DFT results

At the r²SCAN level, B2 RuGa (Pm-3m) shows a formation energy of -0.33 eV/atom. In experiments on it, the formation enthalpy is -70.8 kJ/mol (give or take 0.024, by direct synthesis calorimetry).

According to r²SCAN, BiGe2Sr2 (No. 65) has a formation energy of -0.70 eV/atom.

According to r²SCAN+rVV10, tetraindium tritelluride (No. 58) has a formation energy of -0.38 eV/atom. In the lab, In4Te3 (Pnnm) shows a formation enthalpy of -235.5 kJ/mol (powder, 298.15 K, bomb calorimetry of the reaction with Te to InTe).

At the r²SCAN+rVV10 level, lithium scandium bromide (No. 5) shows a formation energy of -1.82 eV/atom.

At the r²SCAN level, InS (I4/mmm) shows a formation energy of -0.66 eV/atom. In the lab, InS (Pnnm) shows a formation enthalpy of -33.6 kcal/mol (298 K, combustion calorimetry).

According to r²SCAN, double perovskite EuO6SbSr2 has a formation energy of -2.74 eV/atom.

At the r²SCAN level, CrNi27Si26 (No. 221) shows a formation energy of -0.26 eV/atom.

At the r²SCAN level, Cd4TeSe2S (I-42m) shows a formation energy of -0.72 eV/atom.

According to r²SCAN, Be2GaTi2 (No. 65) has a formation energy of -0.37 eV/atom.

At the r²SCAN level, Al4C2SSe (No. 82) shows a formation energy of -0.64 eV/atom.

At the vdW-DF3-opt2 level, lanthanum ditelluride (No. 164) shows a formation energy of -0.99 eV/atom.

According to HSE, CuAu-I In0.5Al0.5As has a formation energy of -0.47 eV/atom.

At the r²SCAN level, Rh4Si4Zr3 (No. 71) shows a formation energy of -1.10 eV/atom.

According to r²SCAN+rVV10, Ba3P4Sn2 (No. 14) has a formation energy of -0.96 eV/atom.

According to r²SCAN, Cd2SeTe2Zn (No. 36) has a formation energy of -0.63 eV/atom.

According to r²SCAN+rVV10, CoI12Sc6Tb (No. 148) has a formation energy of -1.29 eV/atom.